Simulation summary

Formula	Symmetry	Case	Method	Cell volume per atom [A^3/atom]	measured
Pd₂₀Pm₃As₆	#225	-	r2SCAN	16.9	-
Sc2Au3Sb3	Imm2	-	HSEsol	24.0	-
In₃ZnHo₂	#156	-	r2SCAN	23.5	-
PtFe₃	#223	-	r2SCAN	13.2	PtFe3 (Pm-3m): volume 14.49 Å³/atom (diffraction)
ZnW₂V₂Ti₂	#139	-	LDA	14.3	-
LuBN₂	#4	-	r2SCAN	11.2	-
MoAlO₃	#194	-	r²SCAN+U	10.6	-
InScNa₂S₄	#166	-	r2SCAN	20.5	-
ruthenium(VIII) oxide	#218	-	HSE06+D3	15.5	-
Cu₃Sc₃Sb₄	#220	-	r2SCAN	20.0	-
scandium aluminate	#60	-	r2SCAN	12.1	ScAlO3 (Pnma): volume 9.30 Å³/atom (diffraction)
InAu₂Ag₃	#12	-	r2SCAN	18.0	-
Bi₄SnK₈	#227	-	r²SCAN+rVV10	43.2	-
Nb₃LaO₆	#182	spin-restricted	r2SCAN	13.6	-
BeTiGe3O9	C2/m	-	HSE06	9.4	-
Sc₃O₂S₂	#166	-	r2SCAN	14.8	-
Os₆CaSi₄	#187	-	r2SCAN	14.3	-
Bi₂Al₄InSb₃	#160	-	HSE06+D3	30.1	-
HgCu₂GeTeS₃	#8	-	r²SCAN+rVV10	21.6	-
MoNb₄Ti₂Hf	#12	-	r2SCAN	17.9	-
triiron nitride	#20	-	r2SCAN	10.5	Fe3N (P6322): volume 10.58 Å³/atom (diffraction)
V₃AlO₆F₂	#59	-	r²SCAN+U	10.0	-
V₃Mg₂Pb₂KO₁₂	#142	-	r²SCAN+U	13.3	-
TaLaCa₂O₆	#4	-	r2SCAN	13.6	-